HSE06+D3 gives stibnite Sb2S3 in Pnma (+2% uniaxial strain along [001]) a lattice constant a of 11.48 Å, a lattice constant b of 3.798 Å, a lattice constant c of 11.41 Å, a density of 4.534 g/cm³, a mean distance to the nearest neighbour of 2.480 Å and a shortest distance from Sb to its first shell of neighbours of 2.445 Å. As measured, Sb2S3 (Pnma) has a = 11.305, b = 3.836, c = 11.223 Å (225 K, diffraction, on the paper's own axes). As measured, unstrained Sb2S3 (black, Pnma) has a density of 4.64 g/cm³ (298 K).

r²SCAN gives PbBiO2F in P21/m (+1.5% uniaxial strain along [001]) a lattice constant a of 6.516 Å, a lattice constant b of 3.842 Å, a lattice constant c of 7.924 Å, a density of 8.499 g/cm³, a mean distance to the nearest neighbour of 2.353 Å and a shortest distance from O to its first shell of neighbours of 2.260 Å.

r²SCAN predicts that hexagonal AuHf4N2Zn in P-6m2, hexagonal has a lattice constant a of 3.233 Å, a lattice constant c of 13.87 Å, a density of 13.29 g/cm³ and a mean distance to the nearest neighbour of 2.407 Å.

r2SCAN+D3(BJ) gives monoclinic AgCNO in P21/m, monoclinic a lattice constant a of 3.295 Å, a lattice constant b of 6.152 Å, a lattice constant c of 5.608 Å, a density of 4.385 g/cm³, a mean distance to the nearest neighbour of 1.422 Å and a β of the conventional cell of 93.02 °. In experiments on it, a = 5.474, b = 6.378, c = 3.417 Å (neutron powder diffraction, on the paper's own axes) and the density is 4 g/cm³ (293 K).

r²SCAN predicts that 3R-AlCuO2 has a lattice constant a of 2.843 Å, a lattice constant c of 16.97 Å, a density of 5.137 g/cm³, a mean distance to the nearest neighbour of 1.875 Å, a shortest distance from O to its first shell of neighbours of 1.866 Å and a longest distance from O to its first shell of neighbours of 1.903 Å. In experiments on AlCuO2 (R-3m), a = 2.864, c = 16.95 Å (rhombohedral) and the density is 5.06 g/cm³ (delafossite).

r²SCAN predicts that Ga2Sb in P63/mmc (+1.2% uniaxial strain along [0001]) has a lattice constant a of 5.017 Å, a lattice constant c of 6.085 Å, a density of 6.540 g/cm³, a mean distance to the nearest neighbour of 2.945 Å, a shortest distance from Ga to its first shell of neighbours of 2.897 Å and a longest distance from Ga to its first shell of neighbours of 3.272 Å.

r²SCAN predicts that rhombohedral Mo2Ta2W3 in R-3m, rhombohedral has a lattice constant a of 4.508 Å, a lattice constant c of 19.44 Å, a density of 16.09 g/cm³ and a mean distance to the nearest neighbour of 2.742 Å.

r²SCAN predicts that Ca5Ga in P4/mmm has a lattice constant a of 3.765 Å, a lattice constant c of 15.39 Å, a density of 2.056 g/cm³ and a mean distance to the nearest neighbour of 3.476 Å.

PBEsol gives rhombohedral Se3Sn4Te in R-3m, rhombohedral ((0001) in-plane biaxial strain of +0.75%) a lattice constant a of 4.301 Å, a lattice constant c of 41.28 Å, a density of 6.323 g/cm³, a mean distance to the nearest neighbour of 3.004 Å, a shortest distance from Se to its first shell of neighbours of 2.985 Å and a longest distance from Se to its first shell of neighbours of 2.990 Å.

r²SCAN predicts that B20 AlPt has a lattice constant a of 4.879 Å, a density of 12.70 g/cm³, a mean distance to the nearest neighbour of 2.603 Å and a mean distance from Pt to its 7 nearest neighbours of 2.611 Å. In the lab, it shows a = 4.864 Å (cubic chiral B20 (FeSi type), 300 K, powder XRD) and a density of 12.8 g/cm³ (X-ray).

r²SCAN gives orthorhombic CoHf2N in Cmcm, orthorhombic (uniaxially strained by -2.4% along [010]) a lattice constant a of 3.150 Å, a lattice constant b of 15.41 Å, a lattice constant c of 4.502 Å, a density of 13.07 g/cm³, a mean distance to the nearest neighbour of 2.295 Å and a shortest distance from Co to its first shell of neighbours of 2.454 Å.

r²SCAN gives Sn2Si3C4Ge in R3m (at 4.5 GPa) a lattice constant a of 3.381 Å, a lattice constant c of 42.63 Å, a density of 5.220 g/cm³, a mean distance to the nearest neighbour of 1.993 Å, a shortest distance from Sn to its first shell of neighbours of 2.111 Å and a longest distance from Sn to its first shell of neighbours of 2.203 Å.

r²SCAN predicts that hexagonal C2GaNiV4 in P-6m2, hexagonal has a lattice constant a of 2.879 Å, a lattice constant c of 12.55 Å, a density of 6.568 g/cm³ and a mean distance to the nearest neighbour of 2.157 Å.

r²SCAN predicts that rhombohedral AuNiO2 in R-3m, rhombohedral has a lattice constant a of 2.955 Å, a lattice constant c of 18.07 Å, a density of 10.48 g/cm³ and a mean distance to the nearest neighbour of 1.984 Å.

r²SCAN gives Te in P3121 (at 1 GPa) a lattice constant a of 4.457 Å, a lattice constant c of 5.942 Å, a density of 6.218 g/cm³, a mean distance to the nearest neighbour of 2.853 Å, a shortest distance from Te to its first shell of neighbours of 2.853 Å and a longest distance from Te to its first shell of neighbours of 2.853 Å. As measured, Te (A8, hexagonal, P3121) at ambient pressure has a = 4.457, c = 5.927 Å (298 K). As measured, Te (hexagonal-rhombohedral, P3121) at ambient pressure has a density of 6.24 g/cm³ (293 K).

r²SCAN gives orthorhombic BaO4Sr in Cmmm, orthorhombic ((100) in-plane biaxial strain of +0.5%) a lattice constant a of 5.207 Å, a lattice constant b of 6.797 Å, a lattice constant c of 5.247 Å, a density of 5.168 g/cm³, a mean distance to the nearest neighbour of 1.876 Å and a shortest distance from Sr to its first shell of neighbours of 2.652 Å.